formula & space group & system & theory & remark & cell volume per atom [A^3/atom] & measured \\
\hline
SiGe & I-4m2 & +3% uniaxial strain along [110] & WC & - & 21.7 & - \\
monoclinic Mg$_{2}$InVO$_{6}$ & Cc & - & r2SCAN & - & 11.9 & - \\
tetragonal ZrSnO$_{4}$ & P-4m2 & - & revPBE & - & 12.0 & - \\
hexagonal Ga$_{2}$NP & P-6m2 & - & rev-vdW-DF2 & - & 20.3 & - \\
monoclinic In$_{3}$As$_{2}$Sb & Cm & - & MACE-MPA-0 (machine-learned potential) & - & 31.9 & - \\
trigonal InGa$_{3}$Se$_{3}$S & P3m1 & +2.4% equibiaxial strain in (0001) & PBE+D3(BJ) & - & 25.8 & - \\
In2Al2PBi3 & Pmm2 & +1.2% biaxial strain in the (010) plane & MACE-MPA-0 (machine-learned potential) & - & 32.7 & - \\
cubic La$_{6}$V$_{23}$C & Fm-3m & - & PBE & - & 17.1 & - \\
orthorhombic GeSi$_{3}$O$_{8}$ & Immm & -0.75% equibiaxial strain in (001) & rigid-ion Morse (force field) & - & 8.5 & - \\
monoclinic IrNi$_{3}$Si$_{4}$ & Pm & +1% equibiaxial strain in (100) & GFN1-xTB (tight binding) & doubtful: it relaxed to a cell whose proportions differ from the given one's by over 8% & 14.4 & - \\
cubic CuZr & Pm-3m & +1% [110] uniaxial strain & PET-OMat-S (machine-learned potential) & - & 17.4 & - \\
B2 ruthenium monoaluminide & - & - & PBE & - & 13.6 & volume 13.39 Å³/atom (diffraction) \\
orthorhombic CuFeSeTe & Pmm2 & -1.6% equibiaxial strain in (001) & rev-vdW-DF2 & - & 21.1 & - \\
TiWAl4 & F222 & - & MACE-MPA-0 (machine-learned potential) & - & 15.6 & - \\
monoclinic SnGe$_{2}$SiO$_{8}$ & C2 & +3% equibiaxial strain in (100) & PBEsol & - & 16.0 & - \\
SrAl2ZrO6 & R32 & - & rigid-ion Morse (force field) & - & 10.4 & - \\
HfGeZr2O8 & P1 & - & PBE & - & 11.5 & - \\
orthorhombic TiTaSiGe & Pmm2 & +2% [010] uniaxial strain & PET-OMat-S (machine-learned potential) & - & 16.1 & - \\
TaNb3As2Bi2 & Cm & - & PET-OMat-S (machine-learned potential) & - & 20.6 & - \\
rhombohedral SnCSi$_{6}$ & R3m & +0.5% equibiaxial strain in (0001) & PET-OMat-S (machine-learned potential) & - & 19.2 & - \\
GeSiS4 & I-4 & +2.4% uniaxial strain along [110] & WC & - & 23.0 & - \\
triclinic CuMnO$_{2}$ & P-1 & +2.4% equibiaxial strain in (100) & PET-OMat-S (machine-learned potential) & - & 12.5 & unstrained CuMnO2 (C2/m): volume 11.38 Å³/atom (diffraction) \\
rhombohedral CSi$_{3}$ & R3m & - & MACE-MPA-0 (machine-learned potential) & - & 14.5 & - \\
orthorhombic InAlPSb & Pmm2 & - & PBE & - & 28.0 & - \\
Ir3Ge7 & Im-3m & - & PBEsol & - & 16.3 & - \\
trigonal SnGe & P3m1 & - & WC & - & 28.6 & - \\
cubic Li$_{3}$Cd & Fm-3m & -0.75% [111] uniaxial strain & LDA & - & 16.3 & - \\
rhombohedral CuGaS$_{2}$ (copper gallium disulfide) & R3m & - & PET-OMat-S (machine-learned potential) & - & 19.3 & CuGaS2 (I-42d): volume 18.75 Å³/atom (diffraction) \\
monoclinic soda ash & - & +0.75% equibiaxial strain in (001) & PBEsol & - & 11.5 & unstrained Na2CO3 (C2/m): volume 11.56 Å³/atom (295 K, diffraction) \\
monoclinic MgHgSe$_{2}$ & Pm & +1% equibiaxial strain in (001) & PET-OMat-S+D3(BJ) (machine-learned potential) & - & 27.9 & - \\
AuO2 & Fd-3m & - & PBE & - & 16.7 & - \\
fluorite-type cobalt disilicide & - & P = 6 GPa & r2SCAN & - & 12.2 & CoSi2 (Fm-3m) at ambient pressure: volume 12.87 Å³/atom (diffraction) \\